| Formula | Space group | System | measured | Method | Calculated E_gap [eV] |
|---|---|---|---|---|---|
| monoclinic Pd5C3Bi | C2, monoclinic | - | - | r2SCAN+rVV10 | 0.00 |
| orthorhombic Hf2Mn4Zn3C3 | Cmcm, orthorhombic | - | - | DFT-PBEsol | 0.00 |
| tetragonal Na2La2Sb2O | I4/mmm, tetragonal | - | - | DFT (r2SCAN) | 0.00 |
| tetragonal Ag4O(NO3)2 | P-4n2, tetragonal | - | - | hybrid DFT (HSE06) | 2.09 |
| Ta2Co9Si | P-3m1 | - | - | DFT (r2SCAN) | 0.00 |
| Mn4OsIr2Ga | P4/mmm | - | - | DFT (r2SCAN) | 0.00 |
| monoclinic CrPoI | P2_1/m, monoclinic | - | - | hybrid DFT (HSE06) | 1.20 |
| MAX-phase Zr2GaC | - | - | - | DFT (r2SCAN) | 0.00 |
| ZnTi2GeS6 | I41/amd | - | - | r2SCAN+rVV10 | 0.00 |
| Sc2Zr4O8Se2S | P63/mmc | - | - | r2SCAN+rVV10 | 1.21 |
| ω-Zr | P6/mmm | no spin | Zr (ω, P6/mmm): band gap = 0 eV (a metal, no gap) | DFT (r2SCAN) | 0.00 |
| monoclinic Ni4Co3V9B18N18Cl32 | Cm, monoclinic | - | - | r2SCAN+rVV10 | 0.24 |
| ilmenite-type ZnSnO3 | R-3, rhombohedral | - | band gap = 3.7 eV (powder, optical absorption) | hybrid DFT (HSE06) | 3.36 |
| tetragonal TaCoSi2 | P4/nmm, tetragonal | - | - | DFT (r2SCAN) | 0.00 |
| cubic CoRh2Te4 | Fd-3m, cubic | - | - | hybrid DFT (HSE06) | 0.45 |
| triclinic Ni2In2O5 | P1, triclinic | - | - | r2SCAN+U | 1.73 |
| Bi2Cu2Se5 | R-3m | - | - | HSE06+D3 | 0.00 |
| rhombohedral Rb8Sr6Lu6SnTe7O42 | R-3, rhombohedral | - | - | hybrid DFT (HSE06) | 3.72 |
| monoclinic CsCuFe2Se3S | Pc, monoclinic | - | - | hybrid DFT (HSE06) | 1.60 |
| monoclinic GaAlTeSe2 | Cc, monoclinic | - | - | r2SCAN+rVV10 | 0.97 |
| orthorhombic Mo2Mn2ZnAl2B2 | Cmmm, orthorhombic | - | - | DFT (r2SCAN) | 0.00 |
| orthorhombic YReNSeF2 | Immm, orthorhombic | - | - | r2SCAN+rVV10 | 0.00 |
| tetragonal Y2Ni2S5 | P4/mmm, tetragonal | - | - | r2SCAN+rVV10 | 0.00 |
| Ba2CuO2(BO3) | I-42m | - | - | DFT (r2SCAN) | 0.00 |
| rhombohedral SrYMgZr2N5 | R3m, rhombohedral | - | - | hybrid DFT (HSE06) | 1.65 |
| cubic Be3WN4 | P-43m, cubic | - | - | DFT (r2SCAN) | 3.60 |
| tetragonal Pt3Sb | I4/mmm, tetragonal | - | - | hybrid DFT (HSE06) | 0.00 |
| Mn3ZnN antiperovskite | - | - | - | DFT (r2SCAN) | 0.00 |
| InI2 | Pnna | - | - | DD-r2SCANH with spin-orbit coupling | 2.92 |
| orthorhombic Th2COTe | Cccm, orthorhombic | - | - | hybrid DFT (HSE06) | 1.48 |
| hexagonal LiNi | P-6m2, hexagonal | - | - | DFT-PBEsol | 0.00 |
| monoclinic MnTcF6 | P2/c, monoclinic | - | - | r2SCAN+U | 2.07 |